[DFT-r2SCAN] monoclinic CaYMnZrO₆ (Cc), (010)-oriented surface: ionization potential = 4.64 eV
[DFT-r2SCAN] rhombohedral YNiHfN₃ (R3m): formation energy = -1.17 eV/atom
[DFT-r2SCAN] tetragonal NbWO₄ (I4₁md): magnetic moment = 0.00 μB/atom
[DFT-r2SCAN] orthorhombic MgB₆H₅ (Imma), (011)-oriented surface: work function = 3.92 eV
[r2SCAN+rVV10] monoclinic Ta₂SiO₇ (P2/c): density = 7.01 g/cm³, energy above competing phases = 37 meV/atom, cohesive energy = 7.22 eV/atom
[DFT-r2SCAN] monoclinic LaScHfO₅ (C2/m): formation energy = -3.73 eV/atom
[r2SCAN+rVV10] CdOI2 (P-1): calculated band gap = 2.40 eV
[r2SCAN+rVV10] triclinic SnSe₅ (P1̄), ISPIN = 1: calculated least direct gap = 1.05 eV
[r2SCAN+rVV10] monoclinic Ag₂TiSnO₆ (C2): calculated band gap = 0.77 eV
[DFT-r2SCAN] trigonal Bi₄Se₅ (P3̄m1): formation energy = -0.40 eV/atom
[DFT-r2SCAN] monoclinic AcThFe₄Ge₄ (C2/m): largest atomic moment = 2.64 μB, magnetisation = 0.00 T, size of the spin polarisation at Fermi level = 0.00 %, lead of parallel spins over the best other order = -36 meV per magnetic atom
[DFT-r2SCAN] monoclinic Na₂HfGeO₅ (P2₁/c), ISPIN = 1: calculated least direct gap = 3.80 eV
[DFT-r2SCAN] monoclinic Cu₂NbO₃ (P2₁/m): density = 5.79 g/cm³, energy above competing phases = 149 meV/atom, cohesive energy = 5.46 eV/atom, states at Fermi level = 0.07 per eV per atom
[DFT-r2SCAN] Zn2Ga2O5 (Imma): magnetic moment = 0.00 μB/atom
[r2SCAN+U] cubic Gd₃TiO₆ (Ia3̄): formation energy = -3.60 eV/atom
[DFT-r2SCAN] hexagonal Fe₄GeO₈ (P6₃mc): shear modulus = 70 GPa, Young's modulus = 184 GPa
[DFT-r2SCAN] orthorhombic Sm₂CrNiSi₄ (Pmmn), (101)-oriented surface: work function = 3.00 eV
[r2SCAN+U] trigonal Ni₇O₈ (P3̄m1): formation energy = -1.11 eV/atom
[DFT-r2SCAN] trigonal Sr₄Sb₂O₉ (P321): magnetic moment = 0.00 μB/atom
[DFT-r2SCAN] monoclinic Sc₃O₄ (C2/c): formation energy = -3.62 eV/atom
[DD-RSH-CAM with spin-orbit coupling] hexagonal lanthanum(III) fluoride (P6₃/mmc): calculated band gap = 12.60 eV [observed: LaF3 (P-3c1): band gap 10.0 eV (approximate)]
[DFT-r2SCAN] CsCl-type thorium nitride: volume = 15.4 Å³/atom [observed: ThN (Fm-3m): volume 17.07 Å³/atom (diffraction)]
[r2SCAN+rVV10] monoclinic GeV₃OS₄ (Pm): volume = 16.6 Å³/atom
[the RPA on formation and cohesion (on r2SCAN's orbitals)] tetragonal BaClF₅ (I4/mcm): formation energy by the RPA = -1.97 eV per atom, cohesive energy by the RPA = 2.91 eV per atom
[r2SCAN+rVV10] triclinic BiMo₂O₇ (P1̄): density = 5.87 g/cm³, energy above competing phases = 100 meV/atom, cohesive energy = 5.33 eV/atom
[r2SCAN+DMFT at 600 K with a fixed double counting] MAX-phase V₂GaC: magnetic ions' share of the states at the poorer edge of the gap by DMFT, taken as 0 if there is no gap or a wide band sets it = 0.00 %
[r2SCAN+U] rhombohedral CaMg₃VO₅ (R3m): magnetic moment = 0.00 μB/atom
[GW (G0W0 from r2SCAN)] α-B2O3 (P3121): calculated band gap = 10.30 eV [observed: band gap 9.0 eV (α, hexagonal)]
[r2SCAN+U] trigonal Mg₂TiO₃ (P3̄m1): bulk modulus = 164 GPa
[DFT-r2SCAN] cubic MgMnSn (F4̄3m): volume = 24.1 Å³/atom
[r2SCAN+rVV10] orthorhombic PdOsS₃ (Pca2₁): density = 8.43 g/cm³, energy above competing phases = 83 meV/atom, cohesive energy = 4.88 eV/atom, states at Fermi level = 0.20 per eV per atom
[DFT-r2SCAN] WFe2CoP2 (Pmn21), (120) surface: surface energy = 1.68 J/m2